DFT results

Zr2TaNb2N5 (Imm2), +3% uniaxial strain along [100]; SevenNet-l3i5 (machine-learned potential); energy difference ΔE with respect to the unstrained lattice 6.278 meV/atom; stress along the uniaxial loading direction (positive for tension) 5.875 GPa
TaCrMoC<sub>3</sub> (P3m1, #156); DFT (r2SCAN); formation energy from the elements -0.21 eV per atom
AuIn (Fm-3m); DFT-PBEsol; DOS within ~0.2 eV of E<sub>F</sub> 0.343 states/eV per atom; energy per atom referenced to the P4/mmm structure -13.21 meV/atom
SnHfO<sub>4</sub> (Cmmm, #65); PET-OMat-S+D3(BJ) (machine-learned potential); volume per atom 12.5 Å³/atom
cubic STO; DFT (r2SCAN); volume per atom 12.0 Å³/atom [observed: volume 11.91 Å³/atom (diffraction)]
orthorhombic SiSe2 (Ibam); r2SCAN+D3(BJ); volume per atom 28.0 Å³/atom [observed: volume 28.28 Å³/atom (diffraction)]
La<sub>2</sub>RuGaO<sub>6</sub> (I4/m, #87); DFT-PBE (remark: doubtful: it includes the strain energy of another functional's geometry); formation energy from the elements -2.27 eV per atom
Al10Fe2Dy (Cmcm); DFT-PBE; volume per atom 15.6 Å³/atom